Computed values

We ran MS2 on hexagonal Hf6CoBi2 (P-62m) and found that its computed electronic band gap is 0.0 eV.
We ran PBEsol on monoclinic In2GaAlSe6 (Cm) and found that its density is 4.804 g cm⁻³, its mean nearest-neighbor separation is 2.486 Å, its cell parameter a is 14.35 Å, its lattice parameter b is 3.810 Å, its unit cell dimension c is 11.79 Å and its conventional-cell β is 120.9 degrees.
When zinc-blende SiGe (F-43m) is calculated with LAK, the Hill-averaged shear modulus G_H is 65.44 GPa, the Hill Young's modulus E_H is 154.6 GPa, the elastic modulus C11 is 147.9 GPa, the elastic modulus C12 is 47.30 GPa and the elastic modulus C44 is 78.04 GPa.
Measurements on InP (P63mc) find a band gap of 1.42 eV (nanostructure, 300 K, photoluminescence). When WZ InP ((0001) biaxial strain, ε = +1%) is calculated with GW (G0W0@PBE), the computed E_g (direct) is 1.320 eV.
We ran PET-OMat-S (machine-learned potential) on cubic CsRbTeI6 (F-43m) (+4.5% axial strain in the [001] direction) and found that its strain energy per atom is 2.651 meV/atom and its σ_uniaxial (tensile > 0) is 0.351 GPa.
When ZrGeTiSiSe8 (I-4m2) (at 10 GPa) is calculated with revTPSS (remark: doubtful), the D(E) averaged from about 0.4 eV below to about 0.4 eV above E_F is 0.457 states/eV per atom.
When Ga2AlAs3 (Imm2) (+2% biaxial strain in the (001) plane) is calculated with PBEsol, the hole effective mass (harmonic mean over directions) is 0.103 m₀, the strain energy per atom is 5.900 meV/atom and the avg. in-plane stress (+ = tension) is 2.087 GPa.
When alpha-SnCN2H5I3 (Amm2) (+3% uniaxial strain along [010]) is calculated with PBEsol+D3(BJ), the hole effective mass (harmonic mean over directions) is 0.098 m₀.
When hexagonal LaCl3 (P63/m) (+1.2% biaxial strain in the (0001) plane) is calculated with revPBE+D3(BJ), the cell volume per atom is 26 Å³ per atom.
Experiment gives C (Fd-3m) a smallest direct gap of 7.02 eV (diamond, single crystal, 295 K, reflectance). We ran PBEsol+D3(BJ) on diamond (C) and found that its computed E_g (direct) is 5.590 eV.
When monoclinic SnGeSi4O12 (C2) (biaxially strained by +2% in the (001) plane, cell otherwise fixed) is calculated with rigid-ion Morse (force field), the strain energy per atom is 2.695 meV/atom and the avg. in-plane stress (+ = tension) is 1.446 GPa.
When In2AlP3 (P3m1) is calculated with PBEsol, the cell volume per atom is 24 Å³ per atom.
We ran r²SCAN on LiBi (P4/mmm) (at 2 GPa) (remark: doubtful) and found that its lowest ω_opt(Γ) (< 0 if imaginary) is 185.7 1/cm.
Experiment gives ZnTe (F-43m) a volume of 28.22 Å³/atom (diffraction). When ZnTe (F-43m) is calculated with r²SCAN, the cell volume per atom is 28 Å³ per atom.
When rhombohedral LiAsF6 (R-3) ((0001) biaxial strain, ε = +1.6%) is calculated with GW (G0W0@PBE), the computed electronic band gap is 10.7 eV.
We ran r²SCAN on orthorhombic KLaTi2O6 (Amm2) ((001) biaxial strain, ε = +1%) and found that its strain energy per atom is 2.783 meV/atom and its avg. in-plane stress (+ = tension) is 3.705 GPa.
When α-Zr (P63/mmc) is calculated with PET-OMat-S (machine-learned potential), the lowest ω_opt(Γ) (< 0 if imaginary) is 57.76 1/cm.
We ran r²SCAN on La2AgInSb4 (P-4m2) (at 3 GPa) and found that its cell parameter a is 4.389 Å, its unit cell dimension c is 11.12 Å, its density is 7.654 g cm⁻³, its mean nearest-neighbor separation is 3.105 Å, its shortest bond length from In to its first coordination sphere is 3.030 Å and its distance from In to its farthest first-shell neighbor is 3.103 Å.
We ran MACE-MPA-0 (machine-learned potential) on monoclinic Al2TaNbO8 (Cm) ((010) biaxial strain, ε = +1%) and found that its strain energy per atom is 2.321 meV/atom and its avg. in-plane stress (+ = tension) is 2.976 GPa.
We ran PBE0@PBE on Ga6P5As (P3m1) and found that its computed E_g (direct) is 2.518 eV.
When hexagonal BaSrHf2S6 (P-6m2) is calculated with MACE-MPA-0 (machine-learned potential), the formation energy from the elements is -1.7 eV atom⁻¹.
When a sheet of Sb2Se2Te (+1.5% biaxial strain in its plane) is calculated with revPBE+SOC, the hole effective mass (harmonic mean over directions) is 0.528 m₀.
We ran PBEsol on Ni6GaAl (P4/mmm) (at 1.5 GPa) and found that its cell parameter a is 3.515 Å, its unit cell dimension c is 7.034 Å, its density is 8.577 g cm⁻³, its mean nearest-neighbor separation is 2.484 Å, its shortest bond length from Ni to its first coordination sphere is 2.484 Å and its distance from Ni to its farthest first-shell neighbor is 2.489 Å.
When trigonal VSSe (P3m1) is calculated with HSE06 (remark: doubtful), the largest atomic spin magnetic moment is 1.280 μ_B.
When rhombohedral TaSi4C5 (R3m) is calculated with PET-OMAD-S (machine-learned potential) (remark: without LO-TO splitting), the highest optical phonon frequency at Γ is 863 1/cm.
We ran r²SCAN on orthorhombic Ge2Si (Imm2) (pressure: 8 GPa) and found that its cell volume per atom is 20 Å³ per atom.
We ran PET-OMat-S (machine-learned potential) on β-HGaO2 (Pmn21) (+1% biaxial strain in the (001) plane) and found that its strain energy per atom is 1.508 meV/atom and its avg. in-plane stress (+ = tension) is 2.852 GPa.
When tetragonal Hg4SeSTe2 (P4/mmm) is calculated with PET-OMat-S (machine-learned potential), the formation energy from the elements is 0.0 eV atom⁻¹.
When PbSi3C2Ge2 (Cmm2) (at 5 GPa) is calculated with r²SCAN, the D(E) averaged from about 0.2 eV below to about 0.2 eV above E_F is 0.239 states/eV per atom.
We ran PBE on trigonal MgCdSe2 (P3m1) (remark: doubtful) and found that its total (electronic + ionic) dielectric constant is 9.
We ran vdW-DF2 on orthorhombic W5Mo2 (Fmmm) (+1.2% axial strain in the [010] direction) and found that its D(E) averaged from about 0.2 eV below to about 0.2 eV above E_F is 0.555 states/eV per atom.
We ran PBEsol on tetragonal Hf2Nb2CrN5 (I4/mmm) ((001) biaxial strain, ε = -1.2%) and found that its out-of-plane strain normal to (001) is 0.758 %.